RuAgF₆ (R3̄, No. 148) / HSE (remark: doubtful: the cell may not be fully relaxed) / atomic volume 17 Å³/atom
ZrOs₂Sn (Fm3̄m, No. 225) / PET-OMat-S (machine-learned potential) / atomic volume 17 Å³/atom
alpha2-trititanium aluminide, biaxial ε∥ = +1%, (112̄0) plane / GGA-PBEsol / atomic volume 16 Å³/atom; vs measured: unstrained Ti3Al (P63/mmc): volume = 16.72 Å³/atom (300 K, diffraction)
La₃Au₂Si₄ (C2/m, No. 12) / r²SCAN / atomic volume 23 Å³/atom
Ni2CdZnSe4 (I-42m) / PET-OMat-S (machine-learned potential) / atomic volume 22 Å³/atom
copper germanium selenide (Cc, No. 9) / r²SCAN / atomic volume 22 Å³/atom; vs measured: volume = 21.48 Å³/atom (293 K, diffraction)
Hf5ZrRh4 (P4/mmm) / r²SCAN / atomic volume 18 Å³/atom
Ti₂CoPd₂Si₄ (P3̄m1, No. 164), uniaxial strain ε = +0.8% along [112̄0] / r²SCAN / atomic volume 15 Å³/atom
Ba₂IrCuCd₄ (Amm2, No. 38) / GGA-PBEsol / atomic volume 25 Å³/atom
C₂₂H₁₈N₄O₆S₂ (P2₁/c, No. 14), uniaxial strain ε = +0.5% along [100] / r²SCAN+D3(BJ) / atomic volume 10 Å³/atom; vs measured: unstrained C22H18N4O6S2 (P21/c): volume = 9.99 Å³/atom (123 K, diffraction)
SrCu2O3 (Cmmm) / GGA-PBEsol / atomic volume 13 Å³/atom
Mo₄Cr₃WMn₄In₄ (P4̄3m, No. 215) / SevenNet-l3i5 (machine-learned potential) / atomic volume 16 Å³/atom
C₃H₅N₉ (P1̄, No. 2), pressurized to 1.5 GPa / r²SCAN+D3(BJ)-ATM / atomic volume 9 Å³/atom; vs measured: C3H5N9 (P-1) at ambient pressure: volume = 9.92 Å³/atom (150 K, diffraction)
HfTiV₂N₄ (Pmm2, No. 25), uniaxial strain ε = +1.6% along [001] / r²SCAN / atomic volume 10 Å³/atom
LaPt (P6₃/mmc, No. 194) / r²SCAN / atomic volume 27 Å³/atom
Ag3Cu5 (P2/m), +1.5% biaxial strain in the (001) plane / r²SCAN / atomic volume 14 Å³/atom
ferric telluride (R3̄, No. 148) / MACE-MPA-0 (machine-learned potential) / atomic volume 22 Å³/atom
Ta2Ir (I4/mmm), +2% uniaxial strain along [001] / GGA-PBEsol / atomic volume 17 Å³/atom
Li₂CaZrAs₄ (P4mm, No. 99) / MACE-MPA-0 (machine-learned potential) / atomic volume 19 Å³/atom
Ta₂WGe₂ (P4/mbm, No. 127), biaxial ε∥ = +1.5%, (001) plane / PET-OMAD-S (machine-learned potential) / atomic volume 16 Å³/atom
Ge₃Si₆C (R3m, No. 160) / GFN1-xTB (tight binding) / atomic volume 20 Å³/atom
Co₄Ni₃Ru (P2/m, No. 10) / MACE-MPA-0 (machine-learned potential) / atomic volume 11 Å³/atom
La (P63/m) / GGA-PBEsol / atomic volume 34 Å³/atom; vs measured: La (Fm-3m): volume = 37.30 Å³/atom (diffraction)
Mn₃Al (P6₃/mmc, No. 194) / SevenNet-0 (machine-learned potential) (remark: not the ground state) / atomic volume 12 Å³/atom
Mg₄CuPdGe₂ (P6̄m2, No. 187) / GGA-PBEsol / atomic volume 18 Å³/atom
AgCu6In (P-6m2) / r²SCAN / atomic volume 13 Å³/atom
W₅Te₈ (C2/m, No. 12), uniaxial strain ε = +1.5% along [001] / PET-OMat-S (machine-learned potential) / atomic volume 24 Å³/atom
InMoW2Se3 (P21/m) / r²SCAN / atomic volume 23 Å³/atom
InAlS₃ (R3c, No. 161) / WC / atomic volume 19 Å³/atom
CaFeSb₂ (P4/nmm, No. 129), pressurized to 2 GPa / PET-OMat-S (machine-learned potential) / atomic volume 23 Å³/atom
SnGeSi₄N₈ (Pm, No. 6), uniaxial strain ε = +1% along [100] / r²SCAN / atomic volume 12 Å³/atom
Mg4ZnSeTe4 (R3m) / SevenNet-l3i5 (machine-learned potential) / atomic volume 32 Å³/atom